DFT results

formula; symmetry; system; experiment; theory; result
TaW4Ti; #35; -; -; EAM (force field); atomic volume 16.4 Å³/atom
RhGaS; #31; [010] axis strained by +2%, remaining dimensions unchanged; -; optB86b-vdW; calculated energy gap 0.40 eV
ZrAuAl; #194; -3% [11-20] uniaxial strain; -; r2SCAN; calculated energy gap 0.00 eV
Y2Se3; C2/c; -; -; optB86b-vdW; calculated smallest direct gap 1.395 eV
Ca3Ag2Ge; #123; -; -; MACE-MPA-0 (machine-learned potential); "elastic constant C44 25.27 GPa; ν_VRH 0.278; polycrystalline longitudinal sound velocity 3.681 km s⁻¹; transverse sound velocity v_t of the polycrystalline aggregate 2.041 km s⁻¹; elastic Debye temperature θ_D 231.0 K"
KRb2Cu3AsP; #160; -; -; PBEsol; static dielectric constant 13.3
Y6AlGaSe4; #12; +1.5% biaxial strain parallel to (001), zero out-of-plane strain; -; PBEsol; calculated energy gap 0.00 eV
GeBi4Te7; #164; -0.8% [11-20] uniaxial strain; unstrained GeBi4Te7 (layered, alternating Bi2Te3 quintuple and GeBi2Te4 septuple layers, PbBi4Te7 type, P-3m1): band gap = 0.17 eV (single crystal, 23 K, ARPES); DD-r2SCANH; calculated energy gap 0.91 eV